[mBJ] monoclinic ordered Hf0.5Zr0.25Ti0.25O2 in Pm, nitrogen substitutional on oxygen (NO) (site 7 of 8), 12.5% N-doped (remark: doubtful): calculated widest gap near the Fermi level = 0.997 eV
[r²SCAN] orthorhombic Sc3Se2S (100) in Immm, 9.4 Å thick layer: density of states within about 0.2 eV of the Fermi level = 0.658 states/eV per atom
[DFT-LDA] Ge7S3SeTe3 in P1: calculated gap between filled and empty levels = 0.025 eV
[BLYP] rhombohedral intermetallic SrMgPd2 (11-20) in R-3m, 9.0 Å thick layer (remark: doubtful: it includes the strain energy of another functional's geometry): surface energy = 0.60 J/m²
[GGA-PBEsol] Bi2SbGaTe6, freestanding sheet: ionization energy = 5.02 eV
[GGA-PBEsol] monoclinic manganese zinc oxide MnZn2O3 in Cc, neutral interstitial hydrogen atom (H_i), 36-atom simulation cell, with respect to the elemental phases (remark: doubtful: it relaxed to a cell whose proportions differ from the given one's by over 8%): formation energy = 1.05 eV
[HSE] CaIrO3-type magnesium metagermanate, strontium substitutional on magnesium (SrMg), substituted fraction x = 1/6: calculated widest gap near the Fermi level = 4.481 eV, calculated gap between filled and empty levels = 4.481 eV; vs expt.: undoped MgGeO3 (Pbca): optical gap = 5.68 eV (polycrystal, 295 K, diffuse reflectance)
[HSE] L12 TiIr3 in Pm-3m, (311) surface, 5.8 Å film (remark: doubtful: it includes the strain energy of another functional's geometry): surface energy = 3.42 J/m²
[HSE] triclinic BaSrIrBiO6 in P1 (remark: doubtful): calculated band gap = 1.00 eV
[HSE] hexagonal SrRh6Ge3Si in P-6m2, neutral native silicon interstitial (Si_i), 33-atom host supercell: density of states within about 0.4 eV of the Fermi level = 0.259 states/eV per atom
[r²SCAN] tetragonal intermetallic CaPtPdGa2 in P4/nmm: lattice constant a = 4.146 Å, lattice constant c = 10.84 Å, density = 8.572 g/cm³, mean distance to the nearest neighbour = 2.642 Å, shortest distance between two atoms = 2.489 Å
[PET-OMat-S (machine-learned potential)] orthorhombic CoSe2 in Pnnm, Al substituting for Co, 1 in 8: substitution energy = -0.22 eV